DFT results

Compound  Symmetry  Case  lab value  Theory  Remark  Result
sphalerite-type CdTe  -  +3% uniaxial strain along [001]  unstrained CdTe (F-43m): volume = 34.01 Å³/atom (diffraction)  MS2  -  atomic volume 34.4 Å3/atom
Mg4BiPN6  Cm  -  -  PET-OMat-S+D3(BJ) (machine-learned potential)  -  Voigt–Reuss–Hill shear modulus 66.87 GPa; aggregate Young's modulus Y (VRH) 170.2 GPa; Poisson's ratio (Hill) 0.272; aggregate compressional wave velocity VP 6.802 km/s; polycrystalline transverse sound velocity 3.804 km/s; Debye temperature from elastic constants 541.6 K
SrCa2As2  P-3m1  -  -  optB88-vdW  without LO-TO splitting  top zone-centre optical mode 214 cm^-1
SnHgS₂  P3̄m1, #164  -  -  DFT (PBEsol)  -  elastic constant C44 5.33 GPa; Poisson's ratio (Hill) 0.255
cubic perovskite SrFeO₃  Pm3̄m, #221  +3% biaxial strain in the (110) plane, other dimensions held  unstrained SrFeO3 (cubic perovskite, Pm-3m): ordered moment = 2.7 μB (for Fe, spiral order, near-stoichiometric oxygen)  r2SCAN meta-GGA  -  electronic DOS in a window of about ±0.2 eV centered on the Fermi energy 0.122 states/eV per atom; spin polarisation in the vicinity of the Fermi level 66.10 %; largest on-site spin moment 3.406 μ_B; strain energy 23.04 meV/atom; ⟨σ∥⟩ (tension positive) 10.33 GPa
Mg₂Pd₃Sb  P3̄m1, #164  -2.4% biaxial strain in the (0001) plane  -  OFR2  -  electronic DOS in a window of about ±0.2 eV centered on the Fermi energy 0.343 states/eV per atom; strain energy 13.64 meV/atom; ⟨σ∥⟩ (tension positive) -5.595 GPa
Rb2AcBiS4  P2/m  at 4 GPa  -  HSE06 hybrid DFT  -  calculated band gap Eg 2.67 eV
Y₄AsP₂Se  P2/m, #10  -0.75% biaxial strain in the (001) plane  -  PET-OMat-S (machine-learned potential)  -  lowest q = 0 optical phonon frequency ν_opt (minus sign if imaginary) 98.50 cm^-1
anti-ReO3 Cu₃N  -  +2.25% biaxial strain in the (001) plane, other dimensions held  Cu3N (cubic anti-ReO3, Pm-3m): highest zone-centre phonon = 629.1 cm⁻¹ (film, FTIR reflectivity and transmissivity)  PET-OMat-S (machine-learned potential)  without LO-TO splitting  top zone-centre optical mode 640 cm^-1
HfPtNi₂  P4/mmm, #123  -  -  SevenNet-0 (machine-learned potential)  -  Voigt–Reuss–Hill shear modulus 59.93 GPa; aggregate Young's modulus Y (VRH) 161.7 GPa; elastic constant C11 277.9 GPa; elastic constant C12 173.5 GPa; elastic constant C13 124.7 GPa; elastic constant C33 226.1 GPa
Sn₂Si₃C₄Ge  R3m, #160  at 6 GPa  -  PET-OMat-S (machine-learned potential)  without LO-TO splitting  top zone-centre optical mode 850 cm^-1
Rb₂AuAgS₂  C2/m, #12  -  -  r2SCAN meta-GGA  -  effective mass of electrons 0.38 m_0
LaTi₂Ir₃  P4/mmm, #123  -  -  LDA (VWN)  -  electronic DOS in a window of about ±0.4 eV centered on the Fermi energy 0.625 states/eV per atom
CoMnO₃  R3̄, #148  -  -  HSE06 hybrid DFT  -  calculated band gap Eg 2.48 eV
ZrCo₃Al₂  P4/mmm, #123  -  -  RPA@r2SCAN  -  E_f -0.37 eV/atom
TiIn₃  I4/mmm, #139  -  -  r2SCAN meta-GGA  without LO-TO splitting  top zone-centre optical mode 196 cm^-1
CuBS2  I-42d  -  -  r2SCAN meta-GGA  -  isotropic average of the lattice thermal conductivity tensor at 300 K 11.51 W/(m K); in-plane (⊥ c) lattice thermal conductivity at 300 K 10.86 W/(m K); c-axis lattice thermal conductivity at 300 K 12.81 W/(m K); Tr(κL)/3 at 300 K with zero isotopic mass variance 11.67 W/(m K)
ZrTiGe₂O₈  Immm, #71  -  -  DFT-LDA  -  atomic volume 10.2 Å3/atom
Sr2PdO4  Cmmm  -  -  SevenNet-l3i5 (machine-learned potential)  -  E_f -1.77 eV/atom
InScO2  R-3m  -  -  DFT (PBEsol)  -  Debye temperature from elastic constants 393.7 K
D022 Pd₃In  -  +0.75% uniaxial strain along [110]  -  DFT (PBEsol)  -  electronic DOS in a window of about ±0.2 eV centered on the Fermi energy 0.422 states/eV per atom; mean carrier speed at the Fermi energy 6.205 10⁵ m/s; strain energy 0.291 meV/atom; stress along the uniaxial loading direction (positive for tension) 0.841 GPa
BaMg₂P₂  I4/mmm, #139  -  -  DFT (PBEsol)  doubtful: two programs disagree under PBEsol  c-axis lattice thermal conductivity at 300 K 1.908 W/(m K)
MgAg2SiTe4  I-42m  -  -  MACE-MPA-0 (machine-learned potential)  -  Voigt–Reuss–Hill shear modulus 11.89 GPa; aggregate Young's modulus Y (VRH) 32.25 GPa; elastic constant C11 47.92 GPa; elastic constant C12 33.66 GPa; elastic constant C13 31.39 GPa; elastic constant C33 47.06 GPa
Sc₂RuNi  Fm3̄m, #225  -  -  PET-OMAD-S (machine-learned potential)  without LO-TO splitting  top zone-centre optical mode 272 cm^-1